Within DFT-PBEsol, Fe1 La1 Si2 [C2/m] is found to have a volume of 17.6 Å³/atom.
Within DFT-PBEsol, La3 S1 Sc1 [Pm-3m] is found to have a volume of 32.9 Å³/atom.
Within DFT-PBEsol, tantala (Ta2O5) [Pmmn] ([001] axis strained uniaxially by -1%) is found to have a volume of 13.7 Å³/atom. As measured, unstrained Ta2O5 (Pmmm) has a volume of 12.73 Å³/atom (diffraction).
K1 Na1 Sn1 Sr1 [F-43m] was studied in DFT-PBEsol, where its volume equals 32.3 Å³/atom.